DFT results

WMoRhAg (space group #47) by DFT-r2SCAN => V/N 15.3 Å³ per atom
NbCoAg (space group P63/mmc) by DFT-HSE06 => magnetic moment 0.55 Bohr magnetons per atom
TiCo2Al3 (space group #123) by vdW-DF-cx => DOS within ~0.2 eV of E_F 0.523 states/eV per atom
V2MoO8 (space group #35) by DFT-PBEsol (remark: without LO-TO splitting) => top zone-centre optical mode 970 cm^-1
V4Ir (space group #12) by AM05 => DOS within ~0.2 eV of E_F 0.725 states/eV per atom
BaSr3H6Br2 (space group #8) by DFT-HSE06 (remark: doubtful: it includes the strain energy of another functional's geometry) => ΔE_mix vs. P-3m1 Ba2H3Br and P-3m1 Sr2H3Br 6.931 meV per atom
NbCoPdSi2 (space group #119) by HSE12 => magnetic moment 0.42 Bohr magnetons per atom
ScInN2 (space group Pmmn) by DFT-PBEsol => softest optical mode frequency at q = 0 (negative if unstable) 113.5 cm^-1, direction-averaged optical dielectric constant 9.210, direction-averaged n(0) 3.035
Ca2AsCl (space group #123) by DFT-r2SCAN => average electron effective mass 0.21 m₀
ZrTiAl6 (space group P-6m2) by DFT-PBEsol => elastic stiffness constant C33 152.2 GPa, elastic stiffness constant C44 67.46 GPa, isotropic Poisson ratio (VRH) 0.261, polycrystalline P-wave velocity 7.013 km/s, speed of sound (shear waves, polycrystal) 3.987 km/s, elastic Debye temperature θ_D 520.3 K
Pb2TeI2 (space group R-3m) by r²SCAN+rVV10 => softest optical mode frequency at q = 0 (negative if unstable) 39.63 cm^-1
BaAlGaSn2 (space group #119) by DFT (LDA) (remark: doubtful: it includes the strain energy of another functional's geometry) => formation energy -0.36 eV atom⁻¹
CsScS2O8 (space group #164), lattice parameters set to RbScS2O8 values by DFT-r2SCAN (remark: doubtful: two programs disagree under PBEsol) => extraordinary minus ordinary refractive index -0.035
thortveitite-type Sc2Si2O7 by DFT-r2SCAN => formation energy -3.45 eV atom⁻¹
Zr2IrNi3 (space group #166) by LAK => DOS within ~0.2 eV of E_F 0.774 states/eV per atom
FeNi4 (space group #71) by MACE-MPA-0 (machine-learned potential) => formation energy -0.04 eV atom⁻¹
rhombohedral GeTe, +1% strain applied along the [11-20] axis by DFT-r2SCAN => length of lattice vector a 4.190 Å, cell parameter along the c axis 10.99 Å, mass per unit volume 5.934 g/cm³, mean nearest-neighbour (NN) spacing 2.808 Å, distance from germanium to the closest atom in its first coordination shell 2.808 Å, longest Ge–neighbour distance in the first coordination sphere 3.301 Å; vs experiment: unstrained GeTe (R3m): a = 4.162, c = 10.672 Å (polycrystal, 295 K, XRD), density = 6.14 g/cm³
L10 CoPt (space group #123) by DFT-HSE06 (remark: doubtful: the cell isn't fully relaxed) => computed band gap 0.00 eV; vs experiment: CoPt (phase not stated): band gap = 0 eV (metallic, no gap)
LuMgNO (space group P4/mmm), +3% biaxial strain in the (110) plane by DFT (LDA) => computed band gap 0.72 eV
RuMoSi4C6 (space group P3m1) by DFT-PBEsol => softest optical mode frequency at q = 0 (negative if unstable) 65.62 cm^-1
YCu3Al2 (space group #191) by BEEF-vdW (remark: without LO-TO splitting) => top zone-centre optical mode 341 cm^-1
Zn3BiI3 (space group #6) by DFT (LDA) => V/N 32.6 Å³ per atom
GdTaO4 (space group #13), strained +1.5% in shear between [010] and [100] by OFR2 => computed band gap 3.74 eV
CrAg8 (space group #139) by DFT-PBEsol => V/N 16.5 Å³ per atom